DFT results

Experiment gives BeO (P42/mnm) a volume of 6.97 Å³/atom (diffraction). Within r2SCAN meta-GGA, BeO in P6_3mc is found to have a volume of 6.9 Å³/atom. FrSbS3 in P21 was studied in r2SCAN+rVV10, where its volume equals 32.6 Å³/atom. Within r2SCAN+rVV10, Na12(CN2)5 in C2/m is found to have a volume of 14.1 Å³/atom. CaMg2Se3 in P-3m1 was studied in r2SCAN+rVV10, where its volume equals 22.0 Å³/atom. Mg13Ti3O14 in Pm-3m was studied in r2SCAN meta-GGA, where its volume equals 10.0 Å³/atom. Within r2SCAN+rVV10, Rb2Sc6Te9 in P-62m is found to have a volume of 32.2 Å³/atom. Within r2SCAN+rVV10, MgHg2Te3 in Cc is found to have a volume of 34.3 Å³/atom. KSb5S8 in Pc was studied in r2SCAN+rVV10, where its volume equals 25.8 Å³/atom. Within r2SCAN+rVV10, ZrTiFeNiSb2 in R3m is found to have a volume of 17.7 Å³/atom. Experimentally, FeGa (R-3m) has a volume of 13.33 Å³/atom (diffraction). FeGa in Pnma was studied in r2SCAN meta-GGA, where its volume equals 13.0 Å³/atom. Within r2SCAN meta-GGA, CaY6TcSi8O28 in P1 is found to have a volume of 12.6 Å³/atom. Within r2SCAN meta-GGA, Sc3ZrO6 in P2_1/m is found to have a volume of 11.1 Å³/atom. Experimentally, Mg2Si (Fm-3m) has a volume of 21.34 Å³/atom (diffraction). Mg2Si in Pnma was studied in r2SCAN meta-GGA, where its volume equals 19.5 Å³/atom. Nd3SbSe3 in R3c was studied in r2SCAN meta-GGA, where its volume equals 27.0 Å³/atom. Within r2SCAN+rVV10, CdIn2GeP4 in I-42m is found to have a volume of 23.8 Å³/atom. In2Se in P-3m1 was studied in r2SCAN+rVV10, where its volume equals 26.7 Å³/atom. Ba2Sr2MgCdMo2O12 in R-3 was studied in r2SCAN+rVV10, where its volume equals 13.3 Å³/atom. Within r2SCAN meta-GGA, ZrTl in Cmcm is found to have a volume of 23.4 Å³/atom. Within r2SCAN meta-GGA, Cu2AuBeZn in I4mm is found to have a volume of 12.4 Å³/atom. Within r2SCAN meta-GGA, Mn3Co12Ir17B in P3m1 is found to have a volume of 13.1 Å³/atom. Within r2SCAN meta-GGA, Sc5GeSe5 in C2/m is found to have a volume of 22.1 Å³/atom. Au3Sc2GaO6 in C2/m was studied in r2SCAN meta-GGA, where its volume equals 13.2 Å³/atom. Gd2Zr2O7 pyrochlore was studied in r2SCAN meta-GGA, where its volume equals 13.4 Å³/atom. Within r2SCAN meta-GGA, LaAg16Ga8Al7Se32 in P-4 is found to have a volume of 25.2 Å³/atom.